YScLa2O6 (P-3m1); PBEsol; average volume per atom: 15.8 Å^3/atom
rock-salt HfN (Fm-3m), at 2 GPa; CHGNet 0.3.0 (machine-learned potential) (remark: without LO-TO splitting); maximum zone-center phonon frequency (no LO-TO splitting): 233 cm-1
NiFe (R-3m), uniaxially strained by -1% along [0001]; PBEsol; average volume per atom: 10.7 Å^3/atom [experiment: unstrained NiFe (P4/mmm): volume = 11.49 Å³/atom (diffraction)]
Ni2GeSi (P21/m), -2.4% uniaxial strain along [100]; PBEsol; a-axis lattice constant: 5.102 angstrom; cell parameter along the b axis: 3.437 angstrom; unit-cell parameter c: 5.659 angstrom; theoretical density: 7.301 g/cm^3; mean NN distance: 2.286 angstrom; shortest Ge nearest-neighbour distance: 2.323 angstrom
NiCoAl2 (R3m); r2SCAN; Fermi-surface average of v_F: 3.007 10⁵ m/s; spin polarisation of the electronic states near the Fermi level: -45.13 %; largest on-site spin moment: 1.698 μB
ordered Hf0.5Zr0.5O2 (Cmmm), (001)-plane biaxial strain: +0.5%; GW (G₀W₀@PBE); theoretical band gap: 5.10 eV
wurtzite AlSb (P63mc), +0.5% biaxial strain in the (0001) plane; PBE; a-axis lattice constant: 4.416 angstrom; unit-cell parameter c: 7.217 angstrom; theoretical density: 4.053 g/cm^3; mean NN distance: 2.704 angstrom; shortest Sb nearest-neighbour distance: 2.704 angstrom; longest Sb–neighbour distance in the first coordination sphere: 2.708 angstrom [experiment: unstrained AlSb (cubic, F-43m): density = 4.26 g/cm³ (298 K)]
o-hafnia (Pca21), (010)-plane biaxial strain: +2.4%; PBEsol; longest O–neighbour distance in the first coordination sphere: 2.311 angstrom; strain along the (010) plane normal: -1.631 %
IrMoO5 (Amm2); r2SCAN; longest Ir–neighbour distance in the first coordination sphere: 2.055 angstrom
Mg10GeBi (C2), +0.8% biaxial strain in the (001) plane; PBE (remark: doubtful); elastic strain energy: 0.492 meV per atom
rhombohedral germanium telluride, at 2 GPa; optB88-vdW; average volume per atom: 27.0 Å^3/atom [experiment: GeTe (Fm-3m) at ambient pressure: volume = 27.27 Å³/atom (diffraction)]
ordered Al0.75Ga0.25Te (I422), at 1.5 GPa; PBEsol; a-axis lattice constant: 7.846 angstrom; unit-cell parameter c: 6.526 angstrom; theoretical density: 5.465 g/cm^3; mean NN distance: 2.792 angstrom; shortest Al nearest-neighbour distance: 2.635 angstrom; longest Al–neighbour distance in the first coordination sphere: 3.294 angstrom
goethite (HFeO2) (Pnma), (001)-plane biaxial strain: -0.75%; CHGNet 0.3.0 (machine-learned potential) (remark: not the ground state); elastic strain energy: 0.609 meV per atom; average in-plane stress (tensile positive): -1.446 GPa
ScSbSeTe2 (R3m); r2SCAN+rVV10 (remark: doubtful: it includes the strain energy of another functional's geometry); E_f: -0.88 eV/atom
hcp gold (P63/mmc); PBEsol; average DOS within approximately ±0.2 eV of the Fermi level: 0.307 states/eV per atom; Fermi-surface average of v_F: 12.74 10⁵ m/s
KCo2Mg9 (P6/mmm), on the lattice of KCo2In9; LDA; average DOS within approximately ±0.4 eV of the Fermi level: 0.665 states/eV per atom
antimony(III) chloride, atomically thin sheet; PBEsol; electron band mass: 0.70 m₀
2H-SiC (P63mc); SevenNet-l3i5 (machine-learned potential); single-crystal elastic constant C44: 103.9 GPa; ν (Hill average): 0.261; Vickers hardness (empirical model): 18.54 GPa; polycrystalline longitudinal sound velocity: 10.94 km s⁻¹; aggregate shear-wave velocity V_S: 6.223 km s⁻¹; elastic Debye temperature θ_D: 940.5 K [experiment: SiC (6-layer polytype, P63mc): Vickers hardness = 23.5 GPa (ceramic, hot pressed 2100 C with 0.83 wt% Al additive, mostly 6H); SiC (phase not stated): Poisson's ratio = 0.17 (dense ceramic), longitudinal speed of sound = 11.73 km/s (ultrasonic), transverse speed of sound = 7220 m/s, or 7.22 km/s (ceramic, sintered plate, average of nine points, ultrasonic pulse-echo), Debye temperature = 1200 K (298 K)]
ordered GeS0.8Se1.2 (P-3m1); r2SCAN; average DOS within approximately ±0.4 eV of the Fermi level: 0.169 states/eV per atom
ordered Ga0.5Al0.5N (P3m1), +2% biaxial (0001) strain at constant perpendicular cell length; PBE (remark: doubtful: it includes the strain energy of another functional's geometry); elastic strain energy: 1.041 meV per atom
orthorhombic TiNiSi, (001)-plane biaxial strain: +1%; LDA; average DOS within approximately ±0.4 eV of the Fermi level: 0.522 states/eV per atom; elastic strain energy: 2.844 meV per atom; average in-plane stress (tensile positive): 3.504 GPa
Na4Cr4PAs3 (Pmm2), uniaxially strained by +2.4% along [001]; PBE; theoretical band gap: 0.00 eV
nickel phosphorus trisulfide, atomically thin sheet; MS2 (remark: not the ground state); magnetization M: 0.40 μB per atom
HfZrTi2N4 (R3m), (0001)-plane biaxial strain: +2%; PET-OMAD-S (machine-learned potential); average volume per atom: 10.7 Å^3/atom